Q: What does r²SCAN+SOC give for Mg6Ga3Si2Ge [C2] (-0.8% biaxial strain in the (001) plane)?
A: The calculated band-gap energy is 0.00 eV.

Task: estimate the HSE06 result for Rb2MgSiTe4 [I-42m].
Answer: calculated band-gap energy 2.29 eV

Task: estimate the HSE06 result for Pt2AuZn3 [P4/mmm].
Answer: calculated band-gap energy 0.00 eV

Task: estimate the BEEF-vdW result for TiRuIrPt [Pmmm].
Answer: calculated band-gap energy 0.00 eV

Task: estimate the RS-DDH result for In4Se3S [R3m] (+1% uniaxial strain along [11-20]).
Answer: calculated band-gap energy 1.22 eV

Experimentally, unstrained Si (4-layer polytype, P63/mmc) has a band gap of 1.2 eV (optical transmission).
Task: estimate the r2SCAN result for hexagonal diamond silicon [P63/mmc] (+0.5% uniaxial strain along [0001]).
Answer: calculated band-gap energy 0.64 eV

Task: estimate the optB88-vdW result for Ti3S4Se2 [Cm].
Answer: calculated band-gap energy 0.00 eV

Task: estimate the LDA result for In2TeSe [Cm].
Answer: calculated band-gap energy 0.46 eV

Task: estimate the HSE06 result for Ga2AlP2As [Cm] (+0.8% uniaxial strain along [100]).
Answer: calculated band-gap energy 2.07 eV

Task: estimate the HSE06 result for TaAuAl [P4/nmm].
Answer: calculated band-gap energy 0.00 eV

In the lab, Mg3N2 (Ia-3) shows a band gap of 2.8 eV.
Task: estimate the LDA (VWN) result for magnesium nitride [R-3c].
Answer: calculated band-gap energy 1.34 eV

Q: What does RS-DDH give for Ba2TlIO6 [R3] (on the lattice of Sr2TlIO6)?
A: The calculated band-gap energy is 3.01 eV.

Q: What does HISS give for Cd5SSeTe3 [Cm]?
A: The calculated band-gap energy is 1.55 eV.

Q: What does HSE06 give for Ta2WRu [Fm-3m]?
A: The calculated band-gap energy is 0.00 eV.

Q: What does PBEsol give for BaTiP2S8 [P-3] (+1.5% biaxial strain in the (0001) plane)?
A: The calculated band-gap energy is 0.76 eV.

Q: What does DD-RSH-CAM give for Sr4SnTe5 [I4/mmm] (+0.75% uniaxial strain along [001])?
A: The calculated band-gap energy is 1.21 eV.